Computed values

Within r²SCAN+SOC, Ti2Ag (I4/mmm) is found to have a formation energy per atom of -0.06 eV per atom. Experimentally, it has a formation enthalpy of -6.901 kJ/mol, or -0.02384 eV/atom (powder, direct synthesis calorimetry). La2InTe (No. 123) was studied in r²SCAN+rVV10, where its formation energy per atom equals -1.16 eV per atom. Cd3Se2Te (No. 44) was studied in HSE06, where its formation energy per atom equals -0.70 eV per atom. Within LDA, TaNi6Ga (No. 187) (remark: doubtful: it includes the strain energy of another functional's geometry) is found to have a formation energy per atom of -0.33 eV per atom. Within PBEsol, HfAuCuAl (No. 216) is found to have a formation energy per atom of -0.42 eV per atom. Within r2SCAN, Ti3GaC2 (P63/mmc) is found to have a formation energy per atom of -0.97 eV per atom. CoNiHg2 (No. 123) was studied in r²SCAN+rVV10 (remark: not the ground state), where its formation energy per atom equals 0.30 eV per atom. Within r2SCAN, IrAgCu2 (P2/m) is found to have a formation energy per atom of 0.24 eV per atom.